formula; space group; case; method; remark; result; measured
tetragonal Au₃In₄Sn; P4mm; lattice fixed to that of Cu₃In₄Sn; r²SCAN; doubtful; density of states within about 0.2 eV of the Fermi energy 0.356 states/eV per atom; -
Y2Ir4InGe3; P-4m2; -; AM05; -; density of states within about 0.2 eV of the Fermi energy 0.571 states/eV per atom; -
cubic RuNiPtIn; F4̄3m; -; GGA-PBEsol; -; "density of states within about 0.2 eV of the Fermi energy 1.242 states/eV per atom; avg. Fermi velocity vF 1.728 10⁵ m/s; spin polarization near the Fermi level -29.99 %; largest local spin magnetic moment μ_spin 0.881 μ_B"; -
monoclinic Al₂Te₅; C2/m; -; mTASK; -; density of states within about 0.2 eV of the Fermi energy 0.400 states/eV per atom; -
CaYAg2Sn2; P-3m1; -; HSE06; -; density of states within about 0.2 eV of the Fermi energy 0.365 states/eV per atom; -
orthorhombic YGe₃; Cmcm; ε_biax = -1% in the (100) plane; HSE06; -; "density of states within about 0.2 eV of the Fermi energy 0.309 states/eV per atom; strain energy 1.823 meV atom⁻¹; mean biaxial stress (tension positive) -1.555 GPa"; -
Ag5Zn2; P-1; -; vdW-DF-cx; -; density of states within about 0.2 eV of the Fermi energy 0.266 states/eV per atom; -
Fe4NiGa2; R-3m; +1.5% biaxial strain in the (0001) plane; r²SCAN; -; "density of states within about 0.2 eV of the Fermi energy 0.500 states/eV per atom; spin polarization near the Fermi level -27.25 %; largest local spin magnetic moment μ_spin 2.657 μ_B; strain energy 5.733 meV atom⁻¹; mean biaxial stress (tension positive) 5.021 GPa"; -
rhombohedral In₄Cd₃; R3̄m; -; optB88-vdW; -; density of states within about 0.2 eV of the Fermi energy 0.459 states/eV per atom; -
Ba2CuO2F2; I4/mmm; at 4 GPa; TM; -; density of states within about 0.2 eV of the Fermi energy 0.105 states/eV per atom; -
tetragonal MgPd₅Zn₂; I4/mmm; -; GGA-PBEsol; -; "density of states within about 0.2 eV of the Fermi energy 0.184 states/eV per atom; VRH shear modulus G 57.89 GPa; Young's modulus (Voigt–Reuss–Hill average) 154.7 GPa; C11 233.9 GPa; C12 93.90 GPa; C13 144.4 GPa"; -
cubic WMn₂; Fd3̄m; -; GGA-PBEsol; -; density of states within about 0.2 eV of the Fermi energy 1.182 states/eV per atom; -
HfZr4N5; I4/mmm; -1.2% biaxial strain in the (001) plane; r²SCAN; -; "density of states within about 0.2 eV of the Fermi energy 0.306 states/eV per atom; strain energy 6.923 meV atom⁻¹; mean biaxial stress (tension positive) -8.069 GPa"; -
Heusler MnPd₂In; -; ε_biax = +1% in the (001) plane; HISS; -; "density of states within about 0.2 eV of the Fermi energy 0.304 states/eV per atom; spin polarization near the Fermi level -13.46 %; largest local spin magnetic moment μ_spin 4.556 μ_B"; unstrained MnPd2In (Fm-3m): ordered moment = 4.3 μB (powder, for Mn, neutron diffraction)
trigonal HfNbPtS₆; P3m1; uniaxial strain ∥ [112̄0]: +1%; SCAN+rVV10; -; density of states within about 0.2 eV of the Fermi energy 0.264 states/eV per atom; -
CuO; R3m; -; MS1; -; density of states within about 0.2 eV of the Fermi energy 1.130 states/eV per atom; -
CrFeIr2; Pmmm; -; LDA; doubtful; "density of states within about 0.2 eV of the Fermi energy 1.128 states/eV per atom; avg. Fermi velocity vF 2.851 10⁵ m/s; spin polarization near the Fermi level -17.33 %; largest local spin magnetic moment μ_spin 2.500 μ_B"; -
MnVCl4I2; C2/m; -; rVV10; -; "density of states within about 0.2 eV of the Fermi energy 0.611 states/eV per atom; spin polarization near the Fermi level 63.37 %; largest local spin magnetic moment μ_spin 3.568 μ_B"; -
tetragonal Ca₂Zn₅Al₂; P4/mmm; -; GGA-PBEsol; doubtful; density of states within about 0.2 eV of the Fermi energy 0.432 states/eV per atom; -
CrFe2AuN; P4/mmm; -; GGA-PBEsol; -; "density of states within about 0.2 eV of the Fermi energy 0.994 states/eV per atom; spin polarization near the Fermi level -35.80 %; VRH shear modulus G 101.9 GPa; Young's modulus (Voigt–Reuss–Hill average) 265.3 GPa; C11 347.1 GPa; C12 159.6 GPa"; -
tetragonal LaIrFeB₂; I4̄m2; -; LDA; -; density of states within about 0.2 eV of the Fermi energy 0.451 states/eV per atom; -
trigonal Co₃CuAl₄; P3m1; lattice fixed to that of Co₃CuIn₄; r2SCAN+rVV10; doubtful: a control may not isolate what it is meant to, or may not be quite as described; "density of states within about 0.2 eV of the Fermi energy 0.543 states/eV per atom; spin polarization near the Fermi level -45.92 %; largest local spin magnetic moment μ_spin 1.945 μ_B"; -
monoclinic NiNb₂Se₆; C2/m; -; rVV10; -; density of states within about 0.2 eV of the Fermi energy 0.252 states/eV per atom; -
orthorhombic CoPt₃Ni₃; Imm2; lattice fixed to that of CoAu₃Ni₃; HISS; -; "density of states within about 0.2 eV of the Fermi energy 0.290 states/eV per atom; spin polarization near the Fermi level -21.63 %; largest local spin magnetic moment μ_spin 2.479 μ_B"; -
orthorhombic LaSn; Cmcm; under +3% shear between [100] and [010]; SCAN+rVV10; -; "density of states within about 0.2 eV of the Fermi energy 0.743 states/eV per atom; avg. Fermi velocity vF 3.602 10⁵ m/s"; -
tetragonal Cr₈Pt; I4/mmm; -; r²SCAN; -; "density of states within about 0.2 eV of the Fermi energy 0.993 states/eV per atom; VRH shear modulus G 102.6 GPa; Young's modulus (Voigt–Reuss–Hill average) 273.2 GPa; C11 405.4 GPa; C12 202.0 GPa; C13 196.5 GPa"; -
cubic Cr₇Ge; Pm3̄; ε_biax = +1% in the (111) plane; r2SCAN+SOC; -; density of states within about 0.2 eV of the Fermi energy 0.764 states/eV per atom; -
tetragonal NbSiSe; P4/nmm; ε_biax = -0.8% in the (001) plane; LDA (VWN); -; density of states within about 0.2 eV of the Fermi energy 0.444 states/eV per atom; -
hexagonal TaWIr₆; P6̄m2; ε_biax = -1% in the (0001) plane; r²SCAN; -; "density of states within about 0.2 eV of the Fermi energy 0.457 states/eV per atom; strain energy 7.271 meV atom⁻¹; mean biaxial stress (tension positive) -7.668 GPa"; -
hexagonal LaCdGa; P6₃/mmc; -; HSE06; -; density of states within about 0.2 eV of the Fermi energy 0.411 states/eV per atom; -
cubic NbRhCo₄; F4̄3m; up-up-down-down magnetic structure; AM05; -; "density of states within about 0.2 eV of the Fermi energy 2.321 states/eV per atom; largest local spin magnetic moment μ_spin 0.012 μ_B; total energy relative to the calculation initialised with parallel magnetic moments 63.52 meV per Co atom"; -
TiPtSe2Te2; P3m1; -; r²SCAN; -; density of states within about 0.2 eV of the Fermi energy 0.283 states/eV per atom; -